{"formula": "spinel MnFe2O4", "sg": "Fd-3m", "case": "start: r²SCAN+U", "xc": "G₀W₀@r2SCAN+U", "band gap by G0W0 from r2SCAN+U [eV]": 1.75, "least direct gap within one spin by G0W0 from r2SCAN+U [eV]": 1.75, "splitting of the conduction edge between the spins by G0W0 from r2SCAN+U [eV]": 2.14, "splitting of the valence edge between the spins by G0W0 from r2SCAN+U [eV]": 1.13, "observed": "MnFe2O4 (Fd-3m): optical gap 1.5 eV (nanostructure, 6 nm, diffuse reflectance)"}